{"formula": "Na2IrTl", "sg": "Fm-3m", "xc": "r²SCAN", "volume [Å³/atom]": 20.1}
{"formula": "cubic perovskite rubidium magnesium fluoride", "xc": "HSE06", "volume [Å³/atom]": 13.6}
{"formula": "V3OF5", "sg": "Pmn21, no. 31", "xc": "r²SCAN", "volume [Å³/atom]": 11.8}
{"formula": "CuLaBaTe3", "sg": "Cmcm, no. 63", "xc": "HSEsol", "volume [Å³/atom]": 32.6, "experimental value": "CuLaBaTe3 (Pnma): volume 32.60 Å³/atom (diffraction)"}